DFT results

DFT-HSE06 run on Ta₃V [P4/mmm, No. 123], fixed VW₃ cell finished: theoretical bandgap = 0.00 eV
SG4 run on ordered Zr₀.₇₅Ti₁.₂₅N [Imm2, No. 44] finished: theoretical bandgap = 0.00 eV
DFT-HSE06 run on Ga₂Ba₂O₅ [C2/m, No. 12], fixed Ba₂In₂O₅ cell finished: theoretical bandgap = 3.09 eV
PBE0 run on 3R-copper aluminum oxide, +1% biaxial strain parallel to (101̄0) finished: theoretical bandgap = 4.12 eV
DFT-HSE06 run on AgZnInS3 [Cm] finished: theoretical bandgap = 1.56 eV
HISS run on Ga₂AlAsBi₂ [P3m1, No. 156], fixed Ga₂AlAsSb₂ cell finished: theoretical bandgap = 0.00 eV
evGW0@PBEsol run on B₄PAsSb₂ [R3m, No. 160] finished: theoretical bandgap = 1.03 eV
DD-r2SCANH run on InScZnSSe₃ [P1, No. 1] finished: theoretical bandgap = 3.41 eV
mTASK run on ordered AlP₀.₂As₀.₈ [I4̄m2, No. 119] finished: theoretical bandgap = 2.67 eV
HSE03 run on IrAsTe [Pmn2₁, No. 31] finished: theoretical bandgap = 0.46 eV
DFT-HSE06 run on Sn₂Si₃C₃ [Pm, No. 6], +1% biaxial strain parallel to (100) finished: theoretical bandgap = 0.00 eV
HISS run on CoPdO₂ delafossite, under 7.5 GPa finished: theoretical bandgap = 0.00 eV [experimental value: CoPdO2 (R-3m) at ambient pressure: band gap 0 eV (a metal, no gap)]
DSH run on Al₂SeSBr₂ [P1̄, No. 2] finished: theoretical bandgap = 5.61 eV
M11-L run on ZrBi₂BaO₆ [R3̄, No. 148], under 1.5 GPa finished: theoretical bandgap = 2.88 eV
CAM-B3LYP run on GaInSSe [P3m1, No. 156], +1.5% biaxial strain parallel to (0001) finished: theoretical bandgap = 3.52 eV
DFT-HSE06 run on ordered CdS₀.₆Se₀.₄ [I4̄m2, No. 119], uniaxial [001] strain of -1% finished: theoretical bandgap = 1.76 eV
HSEsol run on Bi₂S₂ICl [Pm, No. 6] finished: theoretical bandgap = 2.22 eV
HSE06@PBE run on silicon diselenide [Cc, No. 9] finished: theoretical bandgap = 2.81 eV [experimental value: SiSe2 (phase not stated): band gap 2.4 eV]
DFT (LDA) run on PdKCsC₂ [P3m1, No. 156] finished: theoretical bandgap = 1.62 eV
DFT-PBEsol run on MgAs2O4 [C2/m] finished: theoretical bandgap = 2.76 eV
DD-r2SCANH run on tetragonal zircon bismuth vanadate finished: theoretical bandgap = 4.23 eV
DFT-r2SCAN run on monoclinic silver carbonate, under 7.5 GPa finished: theoretical bandgap = 0.91 eV [experimental value: Ag2CO3 (monoclinic, P21/m) at ambient pressure: band gap 2.36 eV (powder, UV-vis diffuse reflectance)]
DFT (LDA) run on GaHg₂CuTe₃S [Cm, No. 8], +2.4% biaxial strain parallel to (001) finished: theoretical bandgap = 0.00 eV
DFT-HSE06 run on Sn₃CdCaO₈ [Cm, No. 8] finished: theoretical bandgap = 3.60 eV